Calculated properties

| compound | space group | case | observed | theory | remark | result |
|---|---|---|---|---|---|---|
| BaGaAlTe4 | P4/nbm | at 300 K | - | r²SCAN+rVV10 | - | lattice thermal conductivity (a) 1.5 W/(m K); lattice thermal conductivity (b) 1.5 W/(m K); lattice thermal conductivity (c) 2.5 W/(m K) |
| CuInSe2 (copper indium selenide) | P-4m2, tetragonal | at 300 K | CuInSe2 (I-42d): thermal conductivity 3.7 W/(m K) (298 K); CuInSe2 (chalcopyrite, I-42d): thermal conductivity 3.7 W/(m K) (300 K) | r²SCAN+rVV10 | - | lattice thermal conductivity (a) 8.3 W/(m K); lattice thermal conductivity (b) 8.3 W/(m K); lattice thermal conductivity (c) 6.9 W/(m K) |
| GaAlS3 | Cc | at 600 K | - | r²SCAN | - | lattice thermal conductivity 3.7 W/(m K); isotopically pure lattice thermal conductivity 3.7 W/(m K); lattice thermal conductivity in 100 nm grains 2.4 W/(m K); lattice thermal diffusivity 2.0 mm²/s; isochoric heat capacity 1.81 MJ/(m³ K); heat capacity weighted anharmonic linewidth percent of frequency 2.5 |
| Y2TeO6 | P2_12_12_1, orthorhombic | at 300 K | - | r²SCAN | - | lattice thermal conductivity 4.3 W/(m K); isotopically pure lattice thermal conductivity 4.4 W/(m K); lattice thermal conductivity in 100 nm grains 2.9 W/(m K); lattice thermal diffusivity 1.8 mm²/s; isochoric heat capacity 2.37 MJ/(m³ K); heat capacity weighted anharmonic linewidth percent of frequency 1.6 |
| Bi2Ge2Te5 | R3m, rhombohedral | at 600 K | - | r²SCAN+rVV10 | - | lattice thermal conductivity (a) 0.96 W/(m K); lattice thermal conductivity (b) 0.96 W/(m K) |
| β-Li2BeSiO4 | - | at 300 K | - | r²SCAN | - | lattice thermal conductivity 27 W/(m K); isotopically pure lattice thermal conductivity 28 W/(m K); lattice thermal conductivity in 100 nm grains 15 W/(m K); lattice thermal diffusivity 9.5 mm²/s; isochoric heat capacity 2.88 MJ/(m³ K); heat capacity weighted anharmonic linewidth percent of frequency 0.68 |
| MgVO3 (magnesium vanadium oxide) | Cmcm, orthorhombic | at 600 K | - | r²SCAN+U | - | lattice thermal conductivity (a) 5.9 W/(m K); lattice thermal conductivity (b) 4.4 W/(m K); lattice thermal conductivity (c) 6.3 W/(m K) |
| Ba2GaSnAs (barium gallium tin arsenide) | P2_1/m, monoclinic | at 300 K | - | r²SCAN+rVV10 | - | lattice thermal conductivity (a) 1.1 W/(m K); lattice thermal conductivity (b) 2.9 W/(m K); lattice thermal conductivity (c) 1.2 W/(m K) |
| CaCrF4 (calcium chromium fluoride) | I4/mcm, tetragonal | at 300 K | - | r²SCAN+U | - | lattice thermal conductivity 4.9 W/(m K); isotopically pure lattice thermal conductivity 4.9 W/(m K); lattice thermal conductivity in 100 nm grains 3.6 W/(m K); lattice thermal diffusivity 1.8 mm²/s; isochoric heat capacity 2.74 MJ/(m³ K); heat capacity weighted anharmonic linewidth percent of frequency 2.8 |
| CaY2S4 | Pnma | at 300 K | - | r²SCAN | - | lattice thermal conductivity (a) 2.9 W/(m K); lattice thermal conductivity (b) 5.1 W/(m K); lattice thermal conductivity (c) 2.5 W/(m K) |
| spinel CuIn5S8 | - | at 600 K | - | r²SCAN | - | lattice thermal conductivity 1.7 W/(m K); isotopically pure lattice thermal conductivity 1.7 W/(m K); lattice thermal conductivity in 100 nm grains 1.2 W/(m K); lattice thermal diffusivity 0.93 mm²/s; isochoric heat capacity 1.84 MJ/(m³ K); heat capacity weighted anharmonic linewidth percent of frequency 6.0 |
| Ca4SnTe5 (calcium tin telluride) | I4/mmm, tetragonal | at 300 K | - | r²SCAN+rVV10 | - | lattice thermal conductivity 3.7 W/(m K); isotopically pure lattice thermal conductivity 3.8 W/(m K); lattice thermal conductivity in 100 nm grains 2.8 W/(m K); lattice thermal diffusivity 3.0 mm²/s; isochoric heat capacity 1.25 MJ/(m³ K); heat capacity weighted anharmonic linewidth percent of frequency 2.1 |
| Ca3Al2N4 | C2/c | at 300 K | - | r²SCAN | - | lattice thermal conductivity 5.8 W/(m K); isotopically pure lattice thermal conductivity 5.8 W/(m K); lattice thermal conductivity in 100 nm grains 4.0 W/(m K); lattice thermal diffusivity 2.5 mm²/s; isochoric heat capacity 2.34 MJ/(m³ K); heat capacity weighted anharmonic linewidth percent of frequency 1.8 |
| intermetallic Pt2Al | Pnma, orthorhombic | at 300 K | - | r²SCAN | metallic, and in good metals electrons carry most of the heat; the lattice part leaves out scattering by electrons, so may be too high | lattice thermal conductivity (a) 2.6 W/(m K); lattice thermal conductivity (b) 2.7 W/(m K); lattice thermal conductivity (c) 2.0 W/(m K) |
| Ca2MnZrO6 (calcium manganese zirconium oxide) | P2_1/c, monoclinic | at 600 K | - | r²SCAN+U | - | lattice thermal conductivity 3.3 W/(m K); isotopically pure lattice thermal conductivity 3.3 W/(m K); lattice thermal conductivity in 100 nm grains 2.9 W/(m K); lattice thermal diffusivity 1.0 mm²/s; isochoric heat capacity 3.33 MJ/(m³ K); heat capacity weighted anharmonic linewidth percent of frequency 4.2 |
| L12 TaRh3 | - | at 600 K | - | r²SCAN | metallic, and in good metals electrons carry most of the heat; by r2SCAN, their part is 87 W/(m K) at 300 K; the lattice part leaves out scattering by electrons, so may be too high | lattice thermal conductivity 9.9 W/(m K); isotopically pure lattice thermal conductivity 9.9 W/(m K); lattice thermal conductivity in 100 nm grains 8.2 W/(m K); lattice thermal diffusivity 3.5 mm²/s; isochoric heat capacity 2.83 MJ/(m³ K); heat capacity weighted anharmonic linewidth percent of frequency 0.83 |
| Sr2Fe3O3S2 | Pbam, orthorhombic | at 300 K | - | r²SCAN | - | lattice thermal conductivity 1.6 W/(m K); isotopically pure lattice thermal conductivity 1.6 W/(m K); lattice thermal conductivity in 100 nm grains 1.4 W/(m K); lattice thermal diffusivity 0.64 mm²/s; isochoric heat capacity 2.47 MJ/(m³ K); heat capacity weighted anharmonic linewidth percent of frequency 6.0 |
| Ba3NbP3O | Pnma, orthorhombic | at 300 K | - | r²SCAN+rVV10 | - | lattice thermal conductivity 2.4 W/(m K); isotopically pure lattice thermal conductivity 2.5 W/(m K); lattice thermal conductivity in 100 nm grains 1.5 W/(m K); lattice thermal diffusivity 2.0 mm²/s; isochoric heat capacity 1.25 MJ/(m³ K); heat capacity weighted anharmonic linewidth percent of frequency 2.1 |
| MnCO3 | P2/c | at 600 K | - | r²SCAN+U | - | lattice thermal conductivity 2.2 W/(m K); isotopically pure lattice thermal conductivity 2.2 W/(m K); lattice thermal conductivity in 100 nm grains 2.0 W/(m K); lattice thermal diffusivity 0.68 mm²/s; isochoric heat capacity 3.21 MJ/(m³ K); heat capacity weighted anharmonic linewidth percent of frequency 7.4 |
| 1T-SnSe2 | P-3m1, trigonal | at 300 K | thermal conductivity 6.9 W/(m K) (single crystal, in the basal plane, 300 K, laser flash) | r²SCAN+rVV10 | - | lattice thermal conductivity 7.0 W/(m K); isotopically pure lattice thermal conductivity 7.1 W/(m K); lattice thermal conductivity in 100 nm grains 4.6 W/(m K); lattice thermal diffusivity 4.6 mm²/s; isochoric heat capacity 1.51 MJ/(m³ K); heat capacity weighted anharmonic linewidth percent of frequency 1.5 |
| SrGd2O4 (strontium gadolinium oxide) | Pnma, orthorhombic | at 300 K | - | r²SCAN | - | lattice thermal conductivity 3.1 W/(m K); isotopically pure lattice thermal conductivity 3.1 W/(m K); lattice thermal conductivity in 100 nm grains 2.4 W/(m K); lattice thermal diffusivity 1.3 mm²/s; isochoric heat capacity 2.35 MJ/(m³ K); heat capacity weighted anharmonic linewidth percent of frequency 3.4 |
| SrCu2(TeO3)2Cl2 | P21 | at 300 K | - | r²SCAN | - | lattice thermal conductivity (a) 1.5 W/(m K); lattice thermal conductivity (b) 1.4 W/(m K); lattice thermal conductivity (c) 1.6 W/(m K) |
| A-type La2O3 | - | at 300 K | - | r²SCAN | - | lattice thermal conductivity (a) 4.1 W/(m K); lattice thermal conductivity (b) 4.1 W/(m K); lattice thermal conductivity (c) 4.0 W/(m K) |
| MgFeP2O7 | P-1 | at 600 K | - | r²SCAN+U | - | lattice thermal conductivity (a) 3.5 W/(m K); lattice thermal conductivity (b) 2.3 W/(m K); lattice thermal conductivity (c) 2.9 W/(m K) |
| layered perovskite Sr2IrO4 | - | at 300 K | thermal conductivity 2 W/(m K) (polycrystal, 295 K, PPMS thermal transport option) | r²SCAN | - | lattice thermal conductivity 3.2 W/(m K); isotopically pure lattice thermal conductivity 3.2 W/(m K); lattice thermal conductivity in 100 nm grains 2.5 W/(m K); lattice thermal diffusivity 1.3 mm²/s; isochoric heat capacity 2.49 MJ/(m³ K); heat capacity weighted anharmonic linewidth percent of frequency 3.8 |
| ordered In1.75Ga0.25O3 | C2/c, monoclinic | at 300 K | - | r²SCAN | - | lattice thermal conductivity (a) 8.7 W/(m K); lattice thermal conductivity (b) 9.1 W/(m K); lattice thermal conductivity (c) 9.1 W/(m K) |
| CuSeO4 | P21/m | at 300 K | - | r²SCAN | - | lattice thermal conductivity 3.4 W/(m K); isotopically pure lattice thermal conductivity 3.4 W/(m K); lattice thermal conductivity in 100 nm grains 2.8 W/(m K); lattice thermal diffusivity 1.4 mm²/s; isochoric heat capacity 2.51 MJ/(m³ K); heat capacity weighted anharmonic linewidth percent of frequency 2.7 |
| La3CuSiSe7 | P6_3, hexagonal | at 600 K | - | r²SCAN+rVV10 | - | lattice thermal conductivity (a) 0.97 W/(m K); lattice thermal conductivity (b) 0.97 W/(m K); lattice thermal conductivity (c) 1.1 W/(m K) |
| Zn2MoO4(TeO3) | P2_1, monoclinic | at 300 K | - | r²SCAN | - | lattice thermal conductivity (a) 1.7 W/(m K); lattice thermal conductivity (b) 1.3 W/(m K); lattice thermal conductivity (c) 1.3 W/(m K) |
| FeAuO4 (iron gold oxide) | I4_1md, tetragonal | at 600 K | - | r²SCAN+U | - | lattice thermal conductivity 6.6 W/(m K); isotopically pure lattice thermal conductivity 6.6 W/(m K); lattice thermal conductivity in 100 nm grains 5.0 W/(m K); lattice thermal diffusivity 1.9 mm²/s; isochoric heat capacity 3.51 MJ/(m³ K); heat capacity weighted anharmonic linewidth percent of frequency 2.4 |
| YMgGaS4 (yttrium magnesium gallium sulfide) | Imma, orthorhombic | at 600 K | - | r²SCAN | - | lattice thermal conductivity 2.9 W/(m K); isotopically pure lattice thermal conductivity 2.9 W/(m K); lattice thermal conductivity in 100 nm grains 2.0 W/(m K); lattice thermal diffusivity 1.5 mm²/s; isochoric heat capacity 1.87 MJ/(m³ K); heat capacity weighted anharmonic linewidth percent of frequency 4.5 |
| Na2MnTe2 (sodium manganese telluride) | Ibam, orthorhombic | at 300 K | - | r²SCAN+rVV10 | - | lattice thermal conductivity (a) 1.5 W/(m K); lattice thermal conductivity (b) 0.86 W/(m K); lattice thermal conductivity (c) 1.6 W/(m K) |